DFT results

iron(II,III) sulfide [Aem2, orthorhombic]; r2SCAN+rVV10; net magnetic moment: 0.00 μB per atom [measured: Fe3S4 (Fd-3m): saturation moment per atom 0.5343 μB (powder, 5 K, magnetometry)]
RbAgFeF6 [Pnma, orthorhombic]; r2SCAN+U; formation energy: -2.31 eV per atom
KCoO2 [Pna21, orthorhombic]; r2SCAN+U; largest atomic moment: 2.71 μB; magnetisation: 0.00 T; lead of parallel spins over the best other order: -244 meV per magnetic atom
SiAs2Se7 [P1]; r2SCAN+rVV10; calculated band gap: 1.64 eV
YTi3N5 [Pbcm, orthorhombic]; DFT-r2SCAN; formation energy: -1.77 eV per atom
Ga5Ge2Bi [P21, monoclinic]; DFT-r2SCAN; net magnetic moment: 0.00 μB per atom
ZrWO5 [Pnma, orthorhombic]; r2SCAN+rVV10; net magnetic moment: 0.00 μB per atom
BiTiO3 [P-1, triclinic]; r2SCAN+U+rVV10; volume: 13.7 Å³ per atom